First-principles data

We ran r²SCANh on NbCu3Po4 (P-43m) and found that its calculated band gap is 1.34 eV. When Al17WZr36C18 (P-6m2, no. 187) is calculated with DFT-PBEsol, the calculated band gap is 0.00 eV. We ran DFT-r2SCAN on brannerite-type V2ZnO6 and found that its calculated band gap is 2.62 eV. Experiment gives V2ZnO6 (C2/m) a band gap of 2.09 eV (powder, diffuse reflectance). When In2ZnAs2Te (P3m1, no. 156) is calculated with DFT-HSE06, the calculated band gap is 0.77 eV. We ran DFT-r2SCAN on MnCo5Ga6 (Immm) and found that its calculated band gap is 0.00 eV. When ULa6N8 (Fm-3m, no. 225) is calculated with DFT-r2SCAN, the calculated band gap is 0.77 eV. We ran DFT-HSE06 on GdNaGe30Te24Se8 (R3m, no. 160) and found that its calculated band gap is 0.76 eV. We ran DFT-r2SCAN on RuCoP2 (Pmn21, no. 31) and found that its calculated band gap is 0.00 eV.